Formula & Symmetry & System & Method & Remark & Total magnetic moment per atom [Bohr magnetons per atom] & expt. \\
\hline
tetragonal Ta3VS10 & P4mm & at a pressure of 4 GPa & r2SCAN & - & 0.06 & - \\
rhombohedral CdCoS2 & R3m & - & LDA & - & 0.38 & - \\
rhombohedral RuNi2Cu & R3m & with the lattice vectors of CoNi2Cu & PBEsol & doubtful & 0.06 & - \\
orthorhombic SrCoOSe & Cmcm & - & PBEsol & - & 0.65 & - \\
cubic NiFe & Pm-3m & - & LAK & - & 1.94 & Fe0.5Ni0.5 (alloy, Fm-3m): saturation moment per atom 1.65 μB (magnetisation) \\
CrTe2 (chromium ditelluride) & - & two-dimensional (2D) nanosheet, +0.8% uniaxial strain along the shortest lattice vector & LDA & - & 0.79 & - \\
tetragonal MnNi2Si & P42/mmc & - & PBEsol & not the ground state & 0.93 & - \\
orthorhombic CoMnAs2 & Pmn21 & at a pressure of 12 GPa & LAK & - & 0.82 & - \\